Ti2ZrHfGe2Si6 (C2, monoclinic)
functional: r2SCAN
volume: 15.6 Å³ per atom

AgSrSi3 (I4mm, tetragonal)
functional: PET-MAD-S 1.6 (machine-learned potential)
volume: 19.7 Å³ per atom

Hf2PbSrO6 (P4/mmm, tetragonal)
functional: PBE
volume: 14.4 Å³ per atom

TaInCa2O6 (P4/mmm, tetragonal)
functional: PBE
volume: 13.7 Å³ per atom

SiO2 (P6222)
functional: r2SCAN
volume: 13.6 Å³ per atom
measured: volume 13.23 Å³/atom (diffraction)

alpha′-FeCo
functional: PBEsol
volume: 11.1 Å³ per atom
measured: volume 11.66 Å³/atom (diffraction)

CuAu-I-type GaSb0.5As0.5
functional: r2SCAN
volume: 25.7 Å³ per atom

fcc Pt
functional: LDA
volume: 14.7 Å³ per atom
measured: volume 15.08 Å³/atom (diffraction)

WVTiN3 (P3m1, trigonal)
functional: PBE
volume: 9.5 Å³ per atom

AlB5N3P3 (Amm2), at 6 GPa
functional: GFN1-xTB (tight binding)
volume: 11.1 Å³ per atom

TiNbV2N4 (P3m1), -4.5% biaxial strain in the (0001) plane
functional: PET-OMat-S (machine-learned potential)
volume: 11.3 Å³ per atom

NbBiBa2O6 (P4/mmm, tetragonal)
functional: PW91
volume: 16.4 Å³ per atom